DFT results

compound; space group; system; method; remark; result; experiment
W2ReMoO8; -; two-dimensional crystal, -0.75% biaxial strain in its plane; DFT-LDA; -; work function φ 5.19 eV; -
monoclinic Nb2AsP; Pc; -1% uniaxial strain along [100]; GGA-PBEsol; -; atomic volume 16.3 Å^3/atom; -
CaCl2; Fm-3m; on the lattice of SrCl2; GGA-PBE; -; "average nearest-neighbor distance ⟨dNN⟩ 3.051 Å; mean distance between the calcium site and the 8 closest atoms 3.051 Å"; -
tetragonal Ga4AlSb5; I-4; -; GGA-PBEsol; -; "average nearest-neighbor distance ⟨dNN⟩ 2.650 Å; lattice parameter a 9.686 Å; lattice parameter c 6.125 Å; mean distance between the antimony site and the 4 closest atoms 2.652 Å"; -
trigonal ditungsten nitride (W2N); P-31m; +1% biaxial strain in the (0001) plane; GGA-PBE; -; "density of states within about 0.2 eV of the Fermi energy 0.477 states/eV per atom; ΔE vs. the undeformed cell 2.109 meV/atom; mean in-plane stress (negative in compression) 2.986 GPa"; -
rhombohedral Y2Sc2InN5; R3m; -; PET-OMAD-S (machine-learned potential); -; "elastic tensor component C44 100.0 GPa; VRH Poisson's ratio 0.241; vL (polycrystal) 7.419 km s⁻¹; vt (polycrystal) 4.334 km s⁻¹; Debye temperature from elastic constants 614.1 K"; -
orthorhombic PtNiSi2; Pmc21; +2% uniaxial strain along [010]; WC; doubtful: it includes the strain energy of another functional's geometry; ΔE vs. the undeformed cell 5.476 meV/atom; -
YScGa4N6; Cm; -1.2% biaxial strain in the (001) plane; GLLB-SC; -; theoretical bandgap 4.29 eV; -
epsilon-iron; -; -1.5% uniaxial strain along [11-20]; EAM (force field); -; "ΔE vs. the undeformed cell 0.882 meV/atom; uniaxial tensile stress (negative in compression) -1.761 GPa"; -
rhombohedral Li2TaNbO6; R3; at 6 GPa; GGA-PBEsol; -; change in cell volume -6.044 %; -
tetragonal ZnCdCu2F8; I422; -; SevenNet-0 (machine-learned potential); -; atomic volume 12.0 Å^3/atom; -
monoclinic LiScAs2O7; C2; +1.2% uniaxial strain along [100]; PET-OMAD-S (machine-learned potential); -; atomic volume 12.7 Å^3/atom; -
monoclinic GeSi3; Cm; -3% biaxial strain in the (001) plane; GGA-PBEsol; -; mean in-plane stress (negative in compression) -6.798 GPa; -
cubic bismuth manganite (BiMnO3); Pm-3m; -; DFT-LDA; -; theoretical bandgap 0.00 eV; BiMnO3 (monoclinic distorted perovskite, C2/c): band gap 0.9 eV (powder, soft X-ray emission and absorption)
Ba3Zr2SnO9; P4/mmm; -; vdW-DF2; doubtful; hole eff. mass (directional harmonic avg.) 1.465 m₀; -
Cu4SnSiO8; P2/m; -1.5% biaxial strain in the (001) plane; DFT-LDA; -; theoretical bandgap 0.00 eV; -